Computed values

In2Al2GaAs5 in C2 by vdW-DF (remark: doubtful: the gap is so narrow that the bands may be inverted) → hole eff. mass (directional harmonic avg.) 0.053 m_0
monoclinic CdMg3ZnTe5 in #6 by PET-OMat-S (machine-learned potential) → bulk modulus K 35 GPa
tetragonal YCu2Ge2(1 0 0) in #139, slab thickness = 4.0 Å by PBEsol → surface energy σ 1.46 J m-2
zircon-type gadolinium vanadate by PBE → V/N 14.1 Å^3/atom; vs experiment: volume = 13.86 Å³/atom (293 K, diffraction)
monoclinic ScInN2(0 1 0) in #12, slab thickness = 8.1 Å by vdW-DF-cx → E_vac − EF 4.05 eV
SrBi2O6 in P-31m by PBEsol+D3(BJ) → formation energy from the elements -1.40 eV/atom
trigonal LiIO3 (lithium iodate) in #143 by r2SCAN → unit-cell parameter a 5.459 Å, cell length c 5.103 Å
monoclinic IrCu5Al4 in #12 by PBEsol → density of states N(E) averaged over approximately EF ± 0.2 eV 0.358 states/eV per atom
orthorhombic LiAuO in #67 by PBEsol → unit-cell parameter a 6.316 Å, b lattice parameter 6.600 Å, cell length c 4.158 Å
orthorhombic Hf2ZrCN2(0 1 0) in #44, slab thickness = 9.1 Å by PBE → density of states N(E) averaged over approximately EF ± 0.2 eV 0.207 states/eV per atom
orthorhombic Cd3F2Br3Cl in #42 by PBEsol → ρ 4.169 g/cm3, ⟨dNN⟩ 2.385 Å, unit-cell parameter a 8.464 Å, b lattice parameter 10.88 Å, cell length c 11.25 Å, Br–neighbour distance averaged over the 3 closest atoms 2.750 Å
tetragonal YCoGa5 in #123 by PBE → density of states N(E) averaged over approximately EF ± 0.4 eV 0.352 states/eV per atom
monoclinic NiPS3 (nickel phosphorus trisulfide) in #12, ultrathin sheet, 2 monolayers by PBE+D3(BJ) (remark: not the ground state) → E_vac − EF 5.23 eV
monoclinic WMoO6 in #6, ultrathin sheet, 1-layer by r2SCAN (remark: doubtful: it includes the strain energy of another functional's geometry) → formation energy from the elements -2.13 eV/atom
ilmenite sodium niobate(10-11), slab thickness = 17.9 Å by HSE03 → calculated minimum direct energy gap 5.202 eV; vs experiment: bulk NaNbO3 (Pbcm): smallest direct gap = 4.45 eV (295 K, spectroscopic ellipsometry)
orthorhombic Zn5S2Se2Te(1 0 0) in #44, slab thickness = 6.0 Å by PBEsol → ionisation energy 5.17 eV